Computed values

Sc2Ti2N3 in R-3m by r2SCAN → average volume per atom 12 Å3/atom
La2YO3 in C2/m by r²SCAN+rVV10 → average volume per atom 16 Å3/atom
monoclinic Ag1 Cd2 In1 S4 in Cm by r²SCAN+rVV10 → average volume per atom 25 Å3/atom
Y2VO5 in C2/c by r²SCAN+U → calculated Eg^dir 1.20 eV
hexagonal Mo1 S2 in P6_3/mmc, Os dopant on a Mo site (Os_Mo) by the study of a defect in HSE06 (with r²SCAN+rVV10's lattice and size correction) → EC − ED (HSE06) 0.97 eV, HSE06 defect acceptor level above the VBM 1.41 eV, deepest defect level from the nearest band edge (HSE06) 0.48 eV
cubic Ba2 Cr1 Mo1 O6 in Fm-3m by r2SCAN → E_f -2.7 eV per atom
cubic Bi1 Nd3 O6 in Ia-3, element: O by r²SCAN, initial state alone → mean initial-state EB(O 1s) 526.94 eV, range of initial-state O 1s binding energies across sites 0.00 eV
(111)-oriented monoclinic C5 Hf6 O1 surface in C2/m, sites: 1 by RPA, on RPBE's structures → F adsorption energy (RPA) -2.69 eV
(101)-oriented orthorhombic Ge1 Rh1 Sc1 surface in Pnma by r2SCAN (remark: on (101), next to Rh and Sc) → adsorption energy ΔE_ads of CH4 dissociated into neighboring fragments, calculated with r2SCAN -0.25 eV
rutile SnO2 in P42/mnm by r²SCAN+rVV10 → average volume per atom 12 Å3/atom [lab value: volume = 11.92 Å³/atom (diffraction)]
rhombohedral Ir2 O9 Sr3 in R-3c, neutral O vacancy (V_O), in the oxygen-rich limit by r2SCAN → formation energy E_f 1.8 eV
Ti4TaN4 in I4/m, (001) surface by r2SCAN (remark: on (001), O next to Ta, H to N) → adsorption energy ΔE_ads of H2O dissociated into neighboring fragments, calculated with r2SCAN -0.53 eV